First-principles data

Q: What does MS-B86bl give for SSe₃Te₂Zr₃ (space group P3m1) ((0001) in-plane biaxial strain of -1.2%)?
A: The DOS near EF (about ±0.2 eV) is 0.238 states/eV per atom.

Q: What does PET-OMat-S (machine-learned potential) give for Co3Ag4Cu (space group P2/m) (+1% biaxial strain in the (001) plane)?
A: The ΔE vs. the undeformed cell is 1.683 meV atom⁻¹ and the avg. in-plane stress (+ = tension) is 1.797 GPa.

Task: estimate the optB88-vdW result for Pt₄Se₈TaTe₂ (space group P3m1).
Answer: DOS near EF (about ±0.4 eV) 0.375 states/eV per atom

Q: What does SevenNet-0 (machine-learned potential) give for cesium tetrafluoromanganate(II) (Cs₂MnF₄) (space group I4/mmm)?
A: The C44 is 12.14 GPa, the VRH Poisson's ratio is 0.284, the isotropic aggregate VP is 3.311 km/s, the transverse wave speed cT in a polycrystalline solid is 1.817 km/s and the Debye temperature from elastic wave velocities is 218.9 K.

Q: What does DFT (PBEsol) give for Ag₄Pb (space group C2/m)?
A: The E_form is 0.07 eV atom⁻¹.

Task: estimate the PET-OMat-S (machine-learned potential) result for Al₃In₄P₆Sb (space group R3m).
Answer: volume 25.2 A^3/atom

Task: estimate the N12 result for Ti2Sn (space group P63/mmc) (+2.4% biaxial strain in the (10-10) plane).
Answer: calculated energy band gap 0.00 eV

Q: What does PBEsol+SOC give for Ni₂NpSi₂ (space group I4/mmm) ((110) in-plane biaxial strain of +1.5%)?
A: The largest local magnetic moment (spin contribution) is 3.027 μ_B and the highest atom-resolved orbital moment mL in absolute value is 3.210 μ_B.

Task: estimate the rev-vdW-DF2 result for In₆S₃Se₂Te (space group P3m1) (ε = -3% along [11-20], all other strain components zero).
Answer: calculated energy band gap 0.00 eV

Q: What does DFT (PBEsol) give for pyrite-type plumbic oxide (+2% strain applied along the [111] axis)?
A: The volume is 12.9 A^3/atom.
In the lab, unstrained PbO2 (P42/mnm) shows a volume of 13.88 Å³/atom (diffraction).

Task: estimate the RS-DDH result for Li₈O₈SnZr (space group Amm2).
Answer: calculated minimum direct band gap 6.254 eV

Task: estimate the PET-OMat-S (machine-learned potential) result for Al₄GaNP₄ (space group Imm2).
Answer: volume 18.6 A^3/atom